GGA-PBEsol predicts that the (11-20) surface of Zr4ZnGaC2 (P-6m2) (4.9 Å film) has a theoretical electronic band gap of 0.0 eV.

HSE gives orthorhombic TiGe (#63) a theoretical electronic band gap of 0.0 eV.

HSE gives the cubic TiW3 (110) surface (#225) (thickness t = 6.7 Å) a theoretical electronic band gap of 0.0 eV.

r²SCAN predicts that the tetragonal RbCaCl3 (100) surface (#127) (thickness t = 7.4 Å) has a theoretical electronic band gap of 5.8 eV.

HISS gives the tetragonal MnFe2Ni (100) surface (#139) (thickness t = 5.2 Å) a theoretical electronic band gap of 0.0 eV.

HSE predicts that orthorhombic Ti3Co2IrRh3Al3 (#44) has a theoretical electronic band gap of 0.0 eV.

HSE predicts that monoclinic HfSn3O8 (#3) has a theoretical electronic band gap of 4.2 eV.

GGA-PBEsol gives the orthorhombic AuAg4Sn (110) surface (#38) (thickness t = 7.7 Å) a theoretical electronic band gap of 0.0 eV.

DD-r2SCANH predicts that tetragonal CaTiO3 (I4/mcm) has a theoretical electronic band gap of 4.3 eV. In the lab, CaTiO3 (Pnma) shows a band gap of 3.5 eV (powder).

r²SCAN predicts that orthorhombic TiTa2Si6 (#21) has a theoretical electronic band gap of 0.0 eV.

HSE gives a (110) film of Hf2MnRh (about 9 Å thick, with Fe for the outermost Mn) a theoretical electronic band gap of 0.0 eV.

HSE12s predicts that the hexagonal Li2NbVSe4 (11-20) surface (#187) (thickness t = 8.6 Å) (remark: doubtful) has a theoretical electronic band gap of 0.2 eV.

HSE predicts that the orthorhombic RaAg2SiSe4 (010) surface (#23) (thickness t = 10.9 Å) has a theoretical electronic band gap of 2.1 eV.

HSE predicts that the (010) surface of Ba6NO3F2 (C2/m) (5.9 Å film) has a theoretical electronic band gap of 0.0 eV.

LDA gives monoclinic VOF3 (#14) a theoretical electronic band gap of 3.3 eV.

HSE predicts that the tetragonal VPt (110) surface (#123) (thickness t = 13.2 Å) has a theoretical electronic band gap of 0.0 eV.

HSE predicts that the hexagonal TaNiGa (10-10) surface (#189) (thickness t = 10.9 Å) has a theoretical electronic band gap of 0.0 eV.

LDA gives the (001) surface of V6Mo2Mn (C2/m) (18.9 Å film) a theoretical electronic band gap of 0.0 eV.

AM05 predicts that the rhombohedral MgHg2ZnS4 (11-20) surface (#160) (thickness t = 4.0 Å) has a theoretical electronic band gap of 2.5 eV.

MVS gives a (001)-oriented slab of Sc2GaSn3 (~8 Å thick, indexed on the ordered crystal's axes, outermost Sn replaced by Ge) a theoretical electronic band gap of 0.0 eV.

HSE gives rhombohedral LiGdS2 (#166) a theoretical electronic band gap of 2.5 eV.

GGA-PBEsol gives the tetragonal La6AgGa (100) surface (#139) (thickness t = 10.6 Å) a theoretical electronic band gap of 0.0 eV.

r2SCAN+SOC predicts that Sc3TaNb2C6 (C2/m) has a theoretical electronic band gap of 0.0 eV.

HSEsol predicts that the trigonal CrFe3Sb4 (10-10) surface (#164) (thickness t = 6.8 Å) has a theoretical electronic band gap of 0.0 eV.

r²SCAN predicts that the (010) surface of SbAlTe3 (P21/m) (8.1 Å film) has a theoretical electronic band gap of 1.4 eV.

LDA predicts that the cubic BaPdIn (110) surface (#198) (thickness t = 10.1 Å) has a theoretical electronic band gap of 0.0 eV.

GGA-PBEsol gives hexagonal TiN (#189) a theoretical electronic band gap of 0.0 eV. When TiN (phase not stated) is measured, the band gap is 0 eV (metallic, no gap).

HSE gives the hexagonal Ti2Ge (11-20) surface (#194) (thickness t = 13.4 Å) a theoretical electronic band gap of 0.0 eV.

HSE gives the (100) surface of GdAlO3 perovskite (Pnma) (8.0 Å film) a theoretical electronic band gap of 4.8 eV. In experiments on bulk GdAlO3 (Pnma), the optical gap is 7.08 eV (host exciton energy).

LDA predicts that the (100) surface of SrTeF6 (C2/m) (4.5 Å film) has a theoretical electronic band gap of 3.8 eV.

GW (G0W0@r2SCAN) predicts that the (001) surface of LaFeF6 (Fm-3m) (4.3 Å film) has a theoretical electronic band gap of 7.2 eV.

GGA-PBEsol predicts that the rhombohedral Ti3In2 (0001) surface (#166) (thickness t = 4.9 Å) has a theoretical electronic band gap of 0.0 eV.